DFT results

| formula | space group | case | theory | remark | result | experiment |
|---|---|---|---|---|---|---|
| ZnAu | R-3m | 1/1 superlattice | r2SCAN meta-GGA | - | crystal density 13.67 g cm⁻³; mean nearest-neighbour distance 2.741 Å; a 2.916 Å; cell parameter along the c axis 12.98 Å; mean Au–neighbor distance (12 nearest neighbors) 2.829 Å; mean Zn–neighbor distance (12 nearest neighbors) 2.829 Å | - |
| Li<sub>3</sub>Sc<sub>3</sub>Ag<sub>3</sub>Al<sub>2</sub>Ga | Imm2 | - | HSE06 hybrid DFT | - | ΔE<sub>f</sub> -0.38 eV/atom | - |
| RbBrF<sub>2</sub> | P6<sub>3</sub>/mmc | shear strain of +0.75% between the [0001] and [1-100] directions | DFT (PBEsol) | - | total energy per atom referenced to zero strain -0.004 meV/atom; shear stress τ -0.008 GPa | - |
| Ta<sub>5</sub>Ti<sub>3</sub>C<sub>4</sub> | Cm | - | r2SCAN+SOC | - | DOS within ~0.4 eV of E<sub>F</sub> 0.579 states/eV per atom | - |
| ordered Cd<sub>0.5</sub>Zn<sub>0.5</sub>Se<sub>0.25</sub>S<sub>0.75</sub> | C2 | - | DFT (PBEsol) | - | ΔE<sub>f</sub> -0.70 eV/atom | - |
| Ca<sub>2</sub>LaBiO<sub>6</sub> | R-3 | - | r2SCAN meta-GGA | - | calculated energy gap 2.88 eV | - |
| PdSnBi<sub>2</sub> | Cmmm | - | DFT (PBEsol) | doubtful | mean Fermi speed 8.263 10⁵ m/s | - |
| CaCuO<sub>2</sub> | P4/mmm | (100)-plane biaxial strain: +1% | SOGGA | - | DOS within ~0.2 eV of E<sub>F</sub> 0.176 states/eV per atom; mean Fermi speed 6.677 10⁵ m/s; total energy per atom referenced to zero strain 1.431 meV/atom; average of the two in-plane principal stresses (tension taken as positive) 2.291 GPa | - |
| TiTa<sub>2</sub>C<sub>2</sub> | Immm | in the unit cell of HfTa<sub>2</sub>C<sub>2</sub> | r2SCAN meta-GGA | - | DOS within ~0.2 eV of E<sub>F</sub> 0.360 states/eV per atom | - |
| AuSn | Cmcm | - | r2SCAN meta-GGA | - | volume 22.1 Å3/atom | AuSn (P63/mmc): volume 22.35 Å³/atom (diffraction) |
| tetragonal GeO<sub>2</sub> | - | shear strain of +4.5% between the [001] and [110] directions | r2SCAN meta-GGA | - | lowest zone-center optical phonon frequency (negative if imaginary) 165.3 cm⁻¹ | - |
| CaYCuAl | F-43m | - | HSEsol | - | volume 22.8 Å3/atom | - |
| SrCu<sub>2</sub>Al | C2/m | - | DFT (PBEsol) | doubtful: the k-mesh, or the interpolation on it, may be too coarse | DOS within ~0.4 eV of E<sub>F</sub> 0.529 states/eV per atom | - |
| MgTiO<sub>3</sub> | Cmcm | - | MACE-MPA-0 (machine-learned potential) | - | G<sub>Hill</sub> 57.02 GPa; Young's modulus (Voigt–Reuss–Hill average) 154.1 GPa; Poisson's ratio from the Hill-averaged bulk and shear moduli 0.351; polycrystalline longitudinal sound velocity 7.866 km s⁻¹; transverse sound velocity v<sub>t</sub> of the polycrystalline aggregate 3.764 km s⁻¹; θ<sub>D</sub>^el 586.6 K | MgTiO3 (R-3): Debye temperature 687 K (from elastic constants, from the density and sound velocities measured by Liebermann); MgTiO3 (ilmenite structure, R-3): longitudinal speed of sound 8.38 km/s (polycrystal), transverse speed of sound 4.49 km/s (polycrystal) |
| La<sub>4</sub>Zr<sub>4</sub>BiPb<sub>3</sub> | I4mm | - | HSE06 hybrid DFT | - | volume 29.7 Å3/atom | - |
| HfPdCuSn | F-43m | - | TM | - | DOS within ~0.2 eV of E<sub>F</sub> 0.336 states/eV per atom; mean Fermi speed 6.922 10⁵ m/s | - |
| Zr3ScAu4 | I4mm | - | MACE-MPA-0 (machine-learned potential) | - | lowest zone-center optical phonon frequency (negative if imaginary) 46.13 cm⁻¹ | - |
| Mn<sub>3</sub>Co<sub>4</sub>Ge<sub>2</sub> | P-3m1 | - | r2SCAN meta-GGA | - | ΔE<sub>f</sub> -0.21 eV/atom | - |
| VBiTe | Pmn2<sub>1</sub> | - | DFT-LDA | not the ground state | DOS within ~0.2 eV of E<sub>F</sub> 0.736 states/eV per atom; spin polarisation near the Fermi level -24.52 %; maximum site-projected spin moment 2.050 μ_B | - |
| Ba<sub>3</sub>Lu<sub>2</sub>Se<sub>6</sub> | I4/mmm | - | DFT-LDA | - | volume 30.9 Å3/atom | - |
| RbLiZnS<sub>2</sub> | C2/c | - | DFT (PBEsol) | without LO-TO splitting | top zone-centre optical mode 373 cm⁻¹ | - |
| Mn<sub>2</sub>SnNi<sub>9</sub> | P-3m1 | - | HSE06 hybrid DFT | - | net magnetization 1.12 Bohr magnetons per atom | - |
| AgInGa2 | Pmm2 | on the lattice of AgInSn2 | WC | doubtful | DOS within ~0.2 eV of E<sub>F</sub> 0.523 states/eV per atom; mean Fermi speed 7.140 10⁵ m/s | - |
| Ba<sub>2</sub>SrMn<sub>2</sub>O<sub>8</sub> | R-3m | - | DFT-LDA | - | net magnetization 0.31 Bohr magnetons per atom | - |